1T-HfS2 in #164, [1-100] axis strained uniaxially by -2%
functional: HSE06@PBE
computed smallest valence-to-conduction band gap at the same k-point: 2.753 eV

In2GaAs3 in P3m1, on the lattice of In2GaSb3
functional: r²SCAN
G_Hill: 22.40 GPa
isotropic Young's modulus in the Voigt–Reuss–Hill (VRH) scheme: 45.86 GPa
elastic stiffness c11: 47.64 GPa
elastic stiffness c12: 2.83 GPa
elastic stiffness c13: -1.55 GPa
elastic stiffness c33: 49.72 GPa

GaTe, free-standing 2D crystal
functional: r²SCAN
remark: without LO-TO splitting
maximum zone-center phonon frequency (no LO-TO splitting): 290 cm⁻¹

CuGaW2O8 in #3
functional: mBJ
remark: doubtful
electron band mass: 2.26 m0

RbO in P63/mmc
functional: WC
atomic volume: 20.5 Å³ per atom

MgI2, free-standing 2D crystal, +1.6% in-plane uniaxial strain perpendicular to the shortest lattice vector
functional: PBE+D3(BJ)
electron affinity χ: 2.75 eV

TiNbGe2Si2 in #5, +1.5% [010]/[100] shear strain
functional: PET-OMAD-S (machine-learned potential)
strain energy per atom: 1.069 meV atom⁻¹
shear stress: 1.521 GPa

In3GaTe4 in I422, +3% biaxial strain in the (110) plane, other dimensions held
functional: HSEsol
computed bandgap: 0.63 eV

BiSbSe3 in #160
functional: PBE+D3(BJ)
G_Hill: 25.35 GPa
isotropic Young's modulus in the Voigt–Reuss–Hill (VRH) scheme: 62.86 GPa
elastic stiffness c11: 90.07 GPa
elastic stiffness c12: 24.31 GPa
elastic stiffness c13: 25.44 GPa
elastic stiffness c33: 47.89 GPa

YNbO4 in #115
functional: DFT-LDA
computed smallest valence-to-conduction band gap at the same k-point: 2.175 eV
observed: YNbO4 (monoclinic fergusonite, C2/c): band gap 4.55 eV (powder, UV-vis diffuse reflectance)

PdNi3Si4 in Pm
functional: DFT-LDA
d_min(Si–first shell): 2.218 Å
longest Si–neighbour distance in the first coordination sphere: 2.748 Å

RuCuAl in #216, +1.5% biaxial strain parallel to (111)
functional: RPBE
strain energy per atom: 1.362 meV atom⁻¹